Computed values

When Ba2SnO2Te2 [P2_1/m, #11] is calculated with SevenNet-0 (machine-learned potential), the Voigt–Reuss–Hill shear modulus is 6.05 GPa, the Young's modulus (Voigt–Reuss–Hill average) is 15.81 GPa, the Poisson's ratio νH in the Hill approximation is 0.306, the longitudinal wave velocity of the polycrystalline aggregate is 2.189 km s⁻¹, the vt (polycrystal) is 1.158 km s⁻¹ and the Debye temperature (elastic) is 117.0 K.
When NaAlSe2 [I-42d, #122] (+0.8% uniaxial deformation along [110]) is calculated with DFT-r2SCAN, the hole effective mass mh* harmonically averaged over directions is 0.638 m_0, the energy relative to the unstrained structure is 0.057 meV/atom and the uniaxial stress σ (positive in tension) is 0.084 GPa.
We ran revM11 on SrMgSi [Pnma] (+2% uniaxial strain along [100]) and found that its theoretical electronic band gap is 4.4 eV.
We ran DFT (LDA) on CrHfF6 [I4/mmm] (at 3 GPa) and found that its magnetization M is 0.5 μB/atom.
When Ti2NbMoSi4 [Pmmm] is calculated with RPA@r2SCAN, the formation enthalpy is -0.3 eV per atom.
We ran r2SCAN+rVV10 on C5H5NO3S [P2_1/c, #14] (P = 2 GPa) and found that its electron effective mass m* is 1.82 m_0.
When Pd5Cu3 [C2/m, #12] is calculated with MACE-MPA-0 (machine-learned potential) (remark: doubtful), the formation enthalpy is 0.0 eV per atom.
Measurements on HfSe2 (P-3m1) find a band gap of 1.13 eV (CdI2 type, indirect, optical absorption). When 1T-HfSe2 is calculated with r2SCANh, the theoretical electronic band gap is 1.3 eV.
We ran DD-PBE0 on CClN [I4mm, #107] (P = 3 GPa) and found that its theoretical electronic band gap is 8.3 eV.
In experiments on PtCo (P4/mmm), the volume is 13.34 Å³/atom (diffraction). We ran SCAN on L10 PtCo (remark: not the ground state) and found that its volume is 13 A^3/atom.
When Sn2GeTeSe3 [P1, #1] (P1 site ordering, fraction of unlike pairs = 46%) is calculated with DFT-PBEsol, the volume is 27 A^3/atom.
We ran PBEsol+SOC on UIr2 [Fd-3m, #227] (remark: doubtful) and found that its DOS within ~0.2 eV of EF is 1.675 states/eV per atom, its maximum spin magnetic moment on a single atom is 0.826 Bohr magnetons and its maximum absolute site-resolved orbital moment m_orb is 0.676 Bohr magnetons.